FeCo7 in Pmm2 by EAM (force field) -> compression modulus 181 GPa
ScCd4 in I4/m by GGA-PBEsol -> V/N 20.5 Å³/atom
NaCl-type tin(II) sulfide by GGA-PBEsol -> V/N 24.2 Å³/atom; vs experimental value: volume 24.39 Å³/atom (diffraction)
InB3N4 in Imm2 by DFT-LDA -> formation enthalpy -0.52 eV per atom
Li2MnMo3O8 in P63mc by GGA-PBE -> largest local magnetic moment (spin contribution) 4.347 Bohr magnetons
Li3TaO4 (trilithium tantalate) in Pmn21, uniaxially strained by +1% along [001] by HSE -> calculated bandgap 7.03 eV; vs experimental value: unstrained Li3TaO4 (alloy, Fm-3m): band gap 4.65 eV
CsVSiO4 in P63 by PBE+U -> unit-cell parameter a 5.625 angstrom, c-axis lattice parameter 9.330 angstrom
NbCrC in P3m1 by SevenNet-l3i5 (machine-learned potential) -> lowest zone-center optical phonon frequency (negative if imaginary) 155.7 cm⁻¹
Ir15Al4 in P4/mmm by GGA-PBEsol -> mass per unit volume 18.14 g/cc, mean distance to the closest neighbouring atom 2.661 angstrom, unit-cell parameter a 3.816 angstrom, c-axis lattice parameter 18.81 angstrom, average distance from the Ir site to the atoms in its nearest-neighbour shell 2.690 angstrom
Ni (nickel) in Im-3m by DFT-LDA -> mean density of states in a window of roughly ±0.2 eV centred on E_F 1.873 states/eV per atom, average v_F 2.839 10⁵ m/s
BN (boron nitride), 2D sheet, in-plane strain: +0.75%, biaxial by GGA-PBE -> mean distance to the closest neighbouring atom 1.461 angstrom, distance between the outermost atomic planes 0.000 angstrom, d_min(B–first shell) 1.461 angstrom, maximum first-shell bond length around boron 1.461 angstrom
Zn3InGaO6 in R3m, uniaxially strained by +3% along [0001] by GGA-PBE -> calculated lowest direct band-gap energy E_dir 0.831 eV
WTaS3Se in P3m1, at the lattice parameters of WReS3Se by r²SCAN -> mean density of states in a window of roughly ±0.2 eV centred on E_F 0.469 states/eV per atom
SrFe2TiO6 in R32 by SevenNet-l3i5 (machine-learned potential) (remark: without LO-TO splitting) -> highest phonon wavenumber at q = 0 (without LO–TO splitting) 708 cm⁻¹
HfZrS2Se2 in Pm, uniaxially strained by +1.6% along [010] by HSE06@PBE -> calculated lowest direct band-gap energy E_dir 1.473 eV
In2GaAlO6 in R3, +2% uniaxial strain along [0001] by HSE06@PBE -> calculated bandgap 3.76 eV
Pd4GeSi in P-6m2 by MACE-MPA-0 (machine-learned potential) -> V/N 14.9 Å³/atom
Co2FeAl in Fm-3m by GGA-PBE -> magnetic moment 1.25 μB/atom; vs experimental value: saturation moment per atom 1.3 μB (Heusler, polycrystal, 4.2 K, SQUID magnetometry)
ScGa3C in Pm-3m by PET-OMat-S (machine-learned potential) -> V/N 16.8 Å³/atom
BaFe2TiO6 in R-3c by PBE+U -> magnetic moment 0.00 μB/atom
Li2NiAs2 in Cmcm by DFT-LDA -> V/N 15.5 Å³/atom
LiYF4 (lithium yttrium fluoride) in R-3m by GGA-PBE -> second-order elastic constant C33 52.77 GPa, second-order elastic constant C44 25.45 GPa
InBAs2 in P3m1, at the lattice parameters of InBP2 by SCAN -> mean density of states in a window of roughly ±0.2 eV centred on E_F 0.178 states/eV per atom, average v_F 4.761 10⁵ m/s
PtSTe in F-43m by GGA-PBEsol -> mass per unit volume 7.953 g/cc, mean distance to the closest neighbouring atom 2.485 angstrom, unit-cell parameter a 10.58 angstrom, average distance from the Pt site to its 3 nearest neighbors 2.398 angstrom
2H-CuInO2 in P63/mmc by GGA-PBEsol (remark: without LO-TO splitting) -> highest phonon wavenumber at q = 0 (without LO–TO splitting) 710 cm⁻¹; vs experimental value: CuInO2 (3-layer polytype, R-3m): highest zone-centre phonon 678 cm⁻¹ (powder, Raman)
IrTe2 (iridium ditelluride) in C2/m by DFT-LDA -> mean density of states in a window of roughly ±0.2 eV centred on E_F 0.194 states/eV per atom
Fe2O3 (iron sesquioxide) in R-3c, biaxially strained by +1.6% in the (0001) plane, cell otherwise fixed by rigid-ion Morse (force field) -> E_strain 8.085 meV atom⁻¹, average in-plane stress (tensile positive) 8.210 GPa
Nb3TaC3Si in P3m1 by GGA-PBE -> formation enthalpy -0.62 eV per atom
PdNiGeSi in Pm by r²SCAN -> V/N 14.1 Å³/atom
MoSb in P63/mmc, at the lattice parameters of CrSb by GGA-PBE -> magnetic moment 0.00 μB/atom
Au (gold) by r²SCAN+rVV10 -> compression modulus 166 GPa; vs experimental value: bulk modulus 166 GPa (approximate)
tetragonal barium titanium oxide by GGA-PBEsol -> calculated bandgap 1.82 eV; vs experimental value: band gap 3.3 eV (n-type)